How well do first-principles methods describe HgCd(SCN)4 (I-4)?

### Band gap
| source | value | notes |
|---|---|---|
| experiment | 3.27 eV | - |
| r2SCAN+D4 | 2.85 eV | calculated |
| r2SCAN | 2.85 eV | calculated |
| TASK | 3.27 eV | calculated |
| AM05+U | 2.52 eV | calculated |
| r2SCAN+D3(BJ)-ATM | 2.85 eV | calculated |
| HSE06 | 3.60 eV | calculated |
| OFR2 | 2.50 eV | calculated |
| DSH | 5.18 eV | calculated |
| PBEsol | 2.64 eV | calculated |
| DD-r2SCANH | 4.80 eV | calculated |
| DD-RSH-CAM | 5.00 eV | calculated |
| LDA | 2.43 eV | calculated |
| rVV10 | 2.43 eV | calculated |
| EV93 | 2.83 eV | calculated |

### Lattice constant c
| source | value | notes |
|---|---|---|
| experiment | 4.218 Å | tetragonal |
| experiment | 4.25 Å | single crystal, X-ray diffraction |
| r2SCAN | 4.24 Å | calculated |

### Highest zone-center phonon (calculated without LO-TO splitting)
| source | value | notes |
|---|---|---|
| experiment | 2120 cm⁻¹ | FTIR absorption |
| PBEsol | 2163 cm⁻¹ | calculated |
| r2SCAN | 2202 cm⁻¹ | calculated |

### Density
| source | value | notes |
|---|---|---|
| experiment | 3.254 g/cm³ | tetragonal, X-ray density |
| experiment | 3.25 g/cm³ | calculated from X-ray cell |
| experiment | 3.3 g/cm³ | single crystal, measured density |
| r2SCAN | 3.16 g/cm³ | calculated |

### Lattice constant a
| source | value | notes |
|---|---|---|
| experiment | 11.487 Å | X-ray diffraction |
| experiment | 11.49 Å | single crystal, X-ray diffraction |
| experiment | 11.48 Å | - |
| r2SCAN | 11.62 Å | calculated |